r²SCAN gives wolframite-type GaTaO4 in P2/c (+1.2% biaxial strain in the (001) plane) (remark: without LO-TO splitting) a maximum zone-center phonon frequency (no LO-TO splitting) of 825 cm^-1.

r²SCAN predicts that wolframite-type InVO4 in P2/c (at 3 GPa) (remark: without LO-TO splitting) has a maximum zone-center phonon frequency (no LO-TO splitting) of 841 cm^-1. In the lab, InVO4 (Cmcm) at ambient pressure shows a highest zone-centre phonon of 918 cm⁻¹ (Raman).